Computed values

Task: estimate the DFT-PBEsol result for SbNiO3 [R3c] (remark: not the ground state).
Answer: magnetic moment per atom 0.3 μB/atom

Task: estimate the WC result for cubic Laves phase Al2Y.
Answer: electronic DOS in a window of about ±0.2 eV centered on the Fermi energy 0.640 states/eV per atom

Task: estimate the DFT (LDA) result for NbHfCN [R3m] (+3% axial strain in the [1-100] direction).
Answer: electronic DOS in a window of about ±0.2 eV centered on the Fermi energy 0.328 states/eV per atom, mean carrier speed at the Fermi energy 6.795 10⁵ m/s, strain energy Es 13.66 meV atom⁻¹ and uniaxial stress σ (positive in tension) 13.25 GPa

Q: What does LDA (VWN) give for SrHfBi2Sb4 [P4/mmm] (at 1 GPa) (remark: doubtful: the k-mesh, or the interpolation on it, may be too coarse)?
A: The DOS at EF is 0.725 states/eV per atom.

Task: estimate the DFT-PBEsol result for Sn2CuAg3 [Immm].
Answer: electronic DOS in a window of about ±0.2 eV centered on the Fermi energy 0.339 states/eV per atom

Q: What does PET-MAD-S 1.6 (machine-learned potential) give for GaAl2N3 [Cm] (+2% uniaxial strain along [100])?
A: The volume per atom is 11 Å^3/atom.

Task: estimate the DFT-r2SCAN result for NiPdCoSi6 [P3m1].
Answer: electronic DOS in a window of about ±0.2 eV centered on the Fermi energy 0.168 states/eV per atom

Q: What does PET-OMat-S (machine-learned potential) give for Cu3Au-type Ir3Hf?
A: The volume per atom is 16 Å^3/atom.
In experiments on it, the volume is 15.23 Å³/atom (diffraction).

Task: estimate the SevenNet-0 (machine-learned potential) result for MoPAs [Cm] (+0.8% axial strain in the [100] direction).
Answer: volume per atom 16 Å^3/atom

Task: estimate the GW (G0W0 from PBE) result for fluorite CdF2 [Fm-3m].
Answer: computed minimum direct band gap 6.162 eV
When it is measured, the smallest direct gap is 8.4 eV.

Q: What does HSEsol give for a nanosheet of HfS2?
A: The computed E_gap is 2.0 eV.

Task: estimate the DFT-PBE result for HgCu5 [P3m1].
Answer: electronic DOS in a window of about ±0.4 eV centered on the Fermi energy 0.310 states/eV per atom